Ga10NiLa2 (I4/mmm) was studied in r²SCAN, where its formation energy equals -0.54 eV/atom.
Within r²SCAN, Fe3Dy2Si5 (P4/mnc) is found to have a formation energy of -0.57 eV/atom.
Ni2YbH6 (P6/mmm) was studied in r²SCAN, where its formation energy equals -0.37 eV/atom.
Within r²SCAN, IrLa2B10 (Pbam) is found to have a formation energy of -0.68 eV/atom.
Within r2SCAN+rVV10, La4CBiTe (Cmcm) is found to have a formation energy of -0.92 eV/atom.
Within r²SCAN, Ca2Ir2GeSi (P4mm) is found to have a formation energy of -0.81 eV/atom.
Al20Cr2U (Fd-3m) was studied in r²SCAN, where its formation energy equals -0.14 eV/atom.
Within r2SCAN+rVV10, Pd2Cs3Br7 (I4/mmm) is found to have a formation energy of -1.27 eV/atom.
LaPdAl3 (I-4m2) was studied in r²SCAN, where its formation energy equals -0.67 eV/atom.
Ru5Mg3P4 (Pm) was studied in r²SCAN, where its formation energy equals -0.64 eV/atom.
Within r²SCAN, CsGeF5 (Imma) is found to have a formation energy of -2.86 eV/atom.
CoYSb2 (P4/nmm) was studied in r²SCAN, where its formation energy equals -0.64 eV/atom.
C16H24CoN2O14S2 (P-1) was studied in r2SCAN+rVV10, where its formation energy equals -0.50 eV/atom.
Within r²SCAN, BaSeO3 (R3c) is found to have a formation energy of -1.99 eV/atom. Measurements on BaSeO3 (P21/m) find a formation enthalpy of -1041 kJ/mol.
Within r2SCAN+U, Cr2SrBa2O6 (I4/mmm) is found to have a formation energy of -2.72 eV/atom.
Within r²SCAN, Cu2Ca3Sb3 (Cmcm) is found to have a formation energy of -0.78 eV/atom.